InGaAl₂N₄ (space group Amm2, no. 38), -1% (001) biaxial strain | DFT-r2SCAN | average volume per atom: 11.8 Å³/atom
Zn₂TeSe (space group P-4m2, no. 115) | DFT-PBEsol | average volume per atom: 25.1 Å³/atom
W₂InSi₃ (space group P4mm, no. 99) | DFT-PBEsol | average volume per atom: 14.9 Å³/atom
MgTa₂O₆ (space group C2/m, no. 12) | DFT-PBEsol | average volume per atom: 12.3 Å³/atom [observed: MgTa2O6 (P42/mnm): volume = 11.38 Å³/atom (diffraction)]
Pt₂Ge₂TeS (space group P2₁, no. 4), under 10 GPa | DFT-HSE06 | average volume per atom: 17.7 Å³/atom
Ba2BiTaO6 (space group C2/m), +2% biaxial strain in the (100) plane | PET-OMat-S (machine-learned potential) | average volume per atom: 16.7 Å³/atom
Ba₂InSbO₆ (space group Fm-3m, no. 225) | LAK | average volume per atom: 14.6 Å³/atom
IrPdSi (space group F-43m, no. 216) | DFT-PBEsol | average volume per atom: 14.7 Å³/atom
HfSi₂GeO₈ (space group Immm, no. 71) | PET-MAD-S 1.6+D3(BJ) (machine-learned potential) | average volume per atom: 9.3 Å³/atom
K₂HgSiS₄ (space group I-42m, no. 121) | DFT-HSE06 | average volume per atom: 28.2 Å³/atom
ZnIn₆SiN₈ (space group P-42m, no. 111) | PET-MAD-S 1.6 (machine-learned potential) | average volume per atom: 14.1 Å³/atom
MoPt2-type VPt₂, -1.5% (010) biaxial strain | MEAM (force field) | average volume per atom: 14.2 Å³/atom [observed: unstrained VPt2 (Immm): volume = 14.39 Å³/atom (diffraction)]
PdSn₄ (space group Ccce, no. 68) | DFT-PBEsol | average volume per atom: 23.6 Å³/atom [observed: volume = 23.55 Å³/atom (diffraction)]
Sr₂RhGaN (space group P4/mmm, no. 123) | optPBE-vdW | average volume per atom: 22.7 Å³/atom
Ti4Zn (space group I4/mmm), -2.4% biaxial strain in the (100) plane | DFT-HSE06 | average volume per atom: 16.1 Å³/atom
YNbSi (space group P4/nmm, no. 129) | PET-MAD-S 1.6 (machine-learned potential) | average volume per atom: 20.7 Å³/atom